Simulation summary

DFT-HSE06 gives triclinic Sr2Ga2B4O11 (P-1) a theoretical band gap of 6.11 eV.
DFT-r2SCAN predicts that IrCuB (Fdd2) has a magnetic moment of 0.00 μB per atom.
DFT-HSE06 gives hexagonal Cu3CsP2 (P6_3/mmc) a theoretical band gap of 0.71 eV.
PBE0 predicts that CoSiF6 (R-3) has a band gap by PBE0 of 6.13 eV.
r2SCANh predicts that Ra2TiPoO6 (Imm2) has a theoretical least direct gap of 3.89 eV, a density of 8.59 g/cm³ and an energy above competing phases of -3 meV/atom.
DFT-PBE predicts that monoclinic NbCrCa2O6 (P2_1/c) has a formation energy of -2.74 eV per atom.
DFT-HSE06 predicts that monoclinic MgPb2BaLiF9 (Cm) has a theoretical least direct gap of 6.29 eV, a density of 6.25 g/cm³ and an energy above competing phases of 23 meV/atom.
DFT-HSE06 predicts that cubic SnCs2GeBr6 (Fm-3m) has a theoretical band gap of 0.78 eV. Experimentally, SnCs2GeBr6 (alloy, Pm-3m) has a band gap of 1.9 eV (diffuse reflectance).
r2SCAN+U gives monoclinic V3Mg5O8 (C2) a magnetic moment of 0.00 μB per atom.
DFT-r2SCAN gives hexagonal BeTa2B6 (P6/mmm) (without spin polarization) a density of 9.32 g/cm³, a cohesive energy of 6.74 eV/atom and a states at Fermi level of 0.15 per eV per atom.
HSEsol predicts that orthorhombic NbCu2KS4 (Ama2) has a theoretical band gap of 2.76 eV.
DFT-r2SCAN predicts that Si (I41/a) has a formation energy of 0.20 eV per atom.
r2SCAN+U predicts that BeMn2O4 (P21/c) has a volume of 9.5 Å³ per atom.
DFT-r2SCAN predicts that trigonal SbAs2 (P-3m1) has a density of 5.95 g/cm³, a cohesive energy of 2.68 eV/atom and a states at Fermi level of 0.111 per eV per atom.
r2SCAN+rVV10 predicts that triclinic (C4H4N2)(I2) (P-1) has a volume of 16.5 Å³ per atom.
DFT-r2SCAN gives monoclinic Mn2SiN3 (Cc) a theoretical least direct gap of 0.82 eV.